Calculations on ordered Cd₀.₅Zn₀.₅S (space group Pna2₁, orthorhombic) with r2SCAN+rVV10 yield a ΔEf of -0.9 eV atom⁻¹.
With DFT-r2SCAN, we obtain for Cs3Ta2As4O12Cl (space group P21/c) a shear modulus G of 16 GPa and an E of 39 GPa.
Calculations on Sr₂CoTaO₆ (space group P6₃/mmc, hexagonal) with DFT-HSE06 yield a calculated minimum direct energy gap of 4.40 eV and a bandgap calculated with spin–orbit coupling (SOC) of 4.29 eV.
Calculations on LaAcN₂ (space group R3̄m, rhombohedral) with DFT-HSE06 yield a calculated band gap of 0.6 eV.
With DFT-r2SCAN, we obtain for a (112) slab of YHf₂WRe₅ (space group C222₁, orthorhombic) an E_surf of 2.9 J m-2.
With DFT-r2SCAN, we obtain for Ag₂₀Bi₃TcOF₃₁ (space group Cm, monoclinic) (remark: the magnetic order is undecided) a magnetic moment of 0.1 μ_B/atom.
With DFT-r2SCAN, we obtain for a (111) slab of ZrZn₂Al (space group P4/mmm, tetragonal) a work function φ of 3.9 eV.
Calculations on a (102̄) slab of Sc₃TeS (space group P2₁/m, monoclinic) with DFT-r2SCAN yield an E_surf of 0.9 J m-2.
Calculations on CsRb₂As₂Cl₉ (space group P3̄m1, trigonal) with r2SCAN+rVV10 yield a shear modulus G of 11 GPa and an E of 27 GPa.
With DFT-r2SCAN, we obtain for Zr₂GaSb₃ (space group P4̄m2, tetragonal) a B0 of 97 GPa.
Calculations on a (011) slab of Rb₂HgH₄ (space group Fddd, orthorhombic) with DFT-r2SCAN yield an E_surf of 0.2 J m-2.
With DFT-HSE06, we obtain for GeSe (space group Ama2, orthorhombic) a calculated minimum direct energy gap of 1.57 eV. When GeSe (Pnma) is measured, the smallest direct gap is 1.15 eV (single crystal, room-temperature absorption).
Calculations on Mg4Ru3Pt9 (space group Pm-3m) with DFT-r2SCAN yield a calculated density of 14.88 g cm⁻³, an E_hull (compound itself excluded from the hull) of 124 meV/atom, an energy of cohesion of 5.24 eV atom⁻¹ and a N(EF) of 0.51 per eV per atom.
With DFT-r2SCAN, we obtain for NdPdGa (space group Pnma, orthorhombic) (remark: 4f moments left out) a magnetic moment of 0.0 μ_B/atom.
Calculations on the (001) surface of VOsB4 (space group Pmma) with DFT-r2SCAN yield a work function φ of 4.7 eV.
Calculations on a (0001) slab of Zr₄In₂C₃ (space group P3̄m1, trigonal) with r2SCAN+rVV10 yield an E_surf of 0.8 J m-2.
With r2SCAN+rVV10, we obtain for MgAl₂Te₄ (space group R3̄m, rhombohedral) an interlayer slip barrier per unit area of 1.47 meV/Å^2 and a sliding barrier ΔE_slide (larger value if there are two inequivalent gaps) of 1.47 meV/Å^2.
With DFT-HSE06, we obtain for Cr₂Ge₃O₁₂ (space group P2₁/c, monoclinic) a calculated band gap of 1.6 eV.
With DFT-HSE06, we obtain for ordered Sn₀.₅Ge₀.₅Te (space group P2₁/c, monoclinic) a calculated band gap of 0.6 eV.
With DFT-r2SCAN, we obtain for MgNi₃N (space group Pm3̄m, cubic) a calculated density of 6.61 g cm⁻³, an E_hull (compound itself excluded from the hull) of 107 meV/atom, an energy of cohesion of 4.29 eV atom⁻¹ and a N(EF) of 0.58 per eV per atom.
Calculations on Sc₂NiGe₆ (space group C2/m, monoclinic) with DFT-r2SCAN yield a magnetic moment of 0.0 μ_B/atom.
With r2SCAN+rVV10, we obtain for the (10-14) surface of KCuIn2S4 (space group R3m) (remark: perhaps lowered by a distortion) an E_surf of 0.5 J m-2.
With r2SCAN+rVV10, we obtain for LiBa₄B₃N₆ (space group Im3̄m, cubic) a ΔEf of -1.2 eV atom⁻¹.
With DFT-r2SCAN, we obtain for LiSc₈(NH)(NH₂)₃F₂₀ (space group P1, triclinic) a ΔEf of -3.1 eV atom⁻¹.